First-principles data

- BaAg<sub>5</sub>Zn<sub>2</sub> [Immm, No. 71]: WC density of states within about 0.2 eV of the Fermi level 0.421 states/eV per atom
- ScAgGa [P-6m2, No. 187], Ag<sub>Ga</sub> (q = 0) center, 36-atom supercell, referenced to the pure elements: r2SCAN+SOC defect formation energy 1.12 eV
- Rh<sub>4</sub>Pt<sub>5</sub>Zn (101) surface [P4/mmm, No. 123], 8.1 Å thick film: BEEF-vdW work function 5.14 eV
- MgAg<sub>2</sub>GeO<sub>4</sub> [I-4, No. 82], Ga<sub>Mg</sub> center, 1 out of 4: SG4 substitution energy 1.65 eV
- Ba<sub>2</sub>ZnIn (110) surface [Fm-3m, No. 225], 14.5 Å thick film: PBEsol+D3(BJ) density of states within about 0.2 eV of the Fermi level 0.932 states/eV per atom
- CaAg<sub>2</sub>S<sub>2</sub> (11-20) surface [P-3m1, No. 164], 10.3 Å thick film: WC ionization potential 4.78 eV
- NiPdPt6Ge4 [Pm]: HSE06 hybrid DFT energy of formation -0.53 eV per atom
- TaMoN [P4/nmm, No. 129]: HLE17 density of states within about 0.4 eV of the Fermi level 0.329 states/eV per atom
- NbAu<sub>2</sub>Ag [P4/mmm, No. 123]: DFT (PBEsol) elastic Debye temperature 242.5 K
- Ca<sub>2</sub>PdCuP<sub>2</sub> [P-6m2, No. 187], Mg<sub>Ca</sub> center, 1 out of 18: mBEEF density of states within about 0.4 eV of the Fermi level 0.190 states/eV per atom
- SrMg<sub>2</sub>Zn<sub>2</sub> [I4/mmm, No. 139], Sr<sub>Zn</sub> (q = 0) center, 25-atom supercell: r2SCAN meta-GGA density of states within about 0.4 eV of the Fermi level 0.557 states/eV per atom
- LiLuTe2 [P-3m1]: DFT (PBEsol) mean electron mass 0.41 electron masses
- SrAgZnSi<sub>2</sub> [I-4m2, No. 119]: r2SCAN meta-GGA lattice constant a 4.318 Å, lattice constant c 10.49 Å, density 5.382 g/cm³, mean distance to the nearest neighbour 2.640 Å, shortest distance between two atoms 2.367 Å
- NbMoGe<sub>4</sub> (110) surface [C2/m, No. 12], 9.3 Å thick film: r2SCAN meta-GGA work function 4.85 eV
- ordered Cd<sub>0.25</sub>Zn<sub>0.75</sub>O (100) surface [I-42m, No. 121], 11.7 Å thick film: HSE06 hybrid DFT computed band gap 1.41 eV [experiment: Cd0.25Zn0.75O (alloy, P63mc): band gap 2.46 eV (film, near-band-edge luminescence)]
- Bi<sub>2</sub>S<sub>2</sub>Se, two-dimensional crystal: HSE06 hybrid DFT computed widest gap near the Fermi level 1.673 eV, computed gap between filled and empty levels 1.673 eV
- W2Te5Se [P1]: rVV10 energy of formation 0.09 eV per atom
- Pt3Ni, (100) film, about 8 Å thick: HISS density of states within about 0.2 eV of the Fermi level 0.348 states/eV per atom, spin polarisation near the Fermi level -21.85 %, largest spin moment on one atom 1.571 μB
- ordered BaAs<sub>2.5</sub>P<sub>0.5</sub> [Cm, No. 8]: B3PW91 computed band gap 1.43 eV
- Hf<sub>2</sub>TiCrN<sub>4</sub> (100) surface [I-4m2, No. 119], 6.6 Å thick film: DFT (PBEsol) net moment 0.33 μB per atom
- MnFe<sub>3</sub>Ni (11-20) surface [R3m, No. 160], 4.8 Å thick film: HSE12s (remark: doubtful) work function 3.68 eV
- Cs2Pt2NiSe4 [Fmmm]: PET-OMat-S (machine-learned potential) lowest optical phonon at the zone centre (negative if imaginary) 41.82 cm⁻¹
- YCuAs2 [C2/m], Si substituting for As (4-fold site), 1 in 16: PET-OMat-S (machine-learned potential) (remark: doubtful: the cells may differ in a second way, such as a distortion that only some of them made, so their differences needn't come from the stated change) substitution energy 0.94 eV
- Hf<sub>4</sub>InBi [Cmmm, No. 65]: r2SCAN meta-GGA lattice constant a 5.208 Å, lattice constant b 9.826 Å, lattice constant c 5.195 Å, density 12.96 g/cm³, mean distance to the nearest neighbour 3.063 Å, mean distance from Hf to its 14 nearest neighbours 3.276 Å